DFT results

DFT-PBEsol run on Na2LiNi3O6 (space group P-1), (010) in-plane biaxial strain of -3% finished: a-axis lattice constant = 2.895 Å, lattice parameter b = 6.180 Å, length of lattice vector c = 6.415 Å, theoretical density = 4.989 g/cm³, average nearest-neighbor distance ⟨d_NN⟩ = 1.944 Å, minimum distance from Na to its nearest neighbors = 2.161 Å
DFT-r2SCAN run on L10 TiGa (space group P4/mmm) finished: lowest Γ-point phonon frequency excluding acoustic modes (imaginary reported as negative) = 202.1 cm-1
DFT-HSE06 run on RbYCr2O6 (space group P4/mmm), spins alternating (001) planes finished: computed energy band gap = 0.00 eV
DFT-PBE run on KNa2AgO2 (space group I4mm) finished: atomic volume = 19.2 Å³ per atom
DFT-PBEsol run on TiTaNbN3 (space group P3m1), 10 GPa finished: DOS near E_F (about ±0.2 eV) = 0.397 states/eV per atom
DFT-PBEsol run on CsCl-type AgLa (space group Pm-3m), (001) in-plane biaxial strain of +1% finished: computed energy band gap = 0.00 eV [lab value: unstrained AgLa (Pm-3m): band gap 0 eV (a metal, no gap)]
DFT-PBE run on NaAu3S2 (space group C2/m) finished: atomic volume = 24.8 Å³ per atom
DFT-PBEsol run on Ru2PtNi (space group P3m1) finished: a-axis lattice constant = 2.690 Å, length of lattice vector c = 8.404 Å, theoretical density = 14.37 g/cm³, average nearest-neighbor distance ⟨d_NN⟩ = 2.556 Å
SevenNet-l3i5 (machine-learned potential) run on Sc2InGaS6 (space group R3) finished: atomic volume = 21.2 Å³ per atom
DFT-r2SCAN run on Si5Ge3 (space group P-43m) (remark: without LO-TO splitting) finished: highest-frequency Γ mode without LO–TO splitting = 473 cm-1
SevenNet-0 (machine-learned potential) run on fluorite TiO2 (space group Fm-3m) finished: atomic volume = 9.3 Å³ per atom [lab value: TiO2 (P42/mnm): volume 10.41 Å³/atom (diffraction)]
DFT-PBEsol run on Ga2NP (space group Pm), (100) in-plane biaxial strain of +1% finished: first-shell N bond distance (max.) = 2.152 Å, ε_⊥ (normal to the (100) plane) = -0.637 %
DFT (LDA) run on LaNi4Cu (space group P-6m2), uniaxial strain ∥ [0001]: +1% (remark: doubtful) finished: net magnetization = 0.00 μB per atom
DFT-PBEsol run on Cu2HgGeS4 (space group I-42m), at the lattice parameters of Cu2FeGeS4 finished: computed smallest valence-to-conduction band gap at the same k-point = 0.352 eV [lab value: unstrained Cu2HgGeS4 (high-temperature orthorhombic, Pmn21): band gap 1.6 eV]
DFT-PBEsol run on Hg2SSe (space group P3m1) finished: atomic volume = 27.3 Å³ per atom
DFT-PBEsol run on HfSiC2 (space group P63mc), (0001) in-plane biaxial strain of -0.8% (remark: doubtful) finished: static relative permittivity = 19.7
MACE-MPA-0 (machine-learned potential) run on Mn3PtNi8 (space group C2/m) finished: G_H = 102.1 GPa, Young's modulus (Voigt–Reuss–Hill average) = 260.0 GPa
SevenNet-0 (machine-learned potential) run on otavite (CdCO3) (space group R-3c) finished: atomic volume = 12.0 Å³ per atom [lab value: volume 11.39 Å³/atom (diffraction)]
DFT-PBE run on In3GaP4 (space group Cm), +0.75% biaxial strain in the (001) plane finished: first-shell P bond distance (max.) = 2.606 Å, ε_⊥ (normal to the (001) plane) = -0.583 %
DFT-PBEsol run on LiInO2 (space group I41/amd), (001) in-plane biaxial strain of -2.4% finished: energy difference ΔE with respect to the unstrained lattice = 9.188 meV per atom, direction-averaged in-plane stress σ_ip (positive for tension) = -5.518 GPa
WC run on Sr2HfGeO6 (space group Fm-3m) finished: effective mass of electrons = 0.36 m_0
DFT-PBE run on SnO, 2D sheet, in-plane uniaxial ε = +2.25%, ⊥ shortest lattice translation, other dimensions kept constant finished: energy difference ΔE with respect to the unstrained lattice = 1.649 meV per atom, in-plane uniaxial stress (+ tensile, − compressive) = 0.762 N/m
PBE+D4 run on KAgCl2 (space group P-3m1) finished: atomic volume = 25.5 Å³ per atom
DFT-PBE run on CeAu4Si2 (space group Cmmm), -1.5% biaxial strain in the (100) plane finished: atomic volume = 18.8 Å³ per atom
DFT-PBE run on wurtzite AlSb (space group P63mc), +1.2% biaxial strain in the (11-20) plane (remark: without LO-TO splitting) finished: highest-frequency Γ mode without LO–TO splitting = 304 cm-1 [lab value: unstrained AlSb (F-43m): highest zone-centre phonon 319 cm⁻¹ (infrared reststrahlen reflectivity)]
r²SCAN+D3(BJ) run on Li2CuBi (space group Fm-3m), 16 GPa finished: DOS near E_F (about ±0.2 eV) = 0.258 states/eV per atom, ⟨v_F⟩ = 8.357 10⁵ m/s
optB88-vdW run on HfZrTi4N6 (space group C2/m) (remark: doubtful: it includes the strain energy of another functional's geometry) finished: heat of formation = -2.02 eV/atom
DFT-PBE run on NaLaMn2O6 (space group P4/mmm), magnetic ordering: ferromagnetic finished: max. atomic spin moment m_s = 2.804 μ_B
DFT-PBEsol run on SnGeSi8C10 (space group R3m) finished: computed smallest valence-to-conduction band gap at the same k-point = 2.444 eV
MS2 run on wurtzite SiGe (space group P63mc), (0001) in-plane biaxial strain of +3.6% finished: computed energy band gap = 0.36 eV [lab value: Si0.5Ge0.5 (alloy, amorphous): optical gap 1.45 eV (film, hydrogenated a-Si,Ge:H, about 50 at.% Ge, glow discharge, Tauc plot)]
r²SCAN+rVV10 run on GaBAsP (space group R3m), uniaxial strain ∥ [1-100]: -0.75% finished: a-axis lattice constant = 3.590 Å, length of lattice vector c = 17.91 Å, theoretical density = 4.625 g/cm³, average nearest-neighbor distance ⟨d_NN⟩ = 2.088 Å, minimum distance from As to its nearest neighbors = 2.175 Å, first-shell As bond distance (max.) = 2.430 Å
PET-OMAD-S (machine-learned potential) run on Ta2TiVC4 (space group C2/m), uniaxial strain ∥ [010]: -2.4% finished: atomic volume = 10.0 Å³ per atom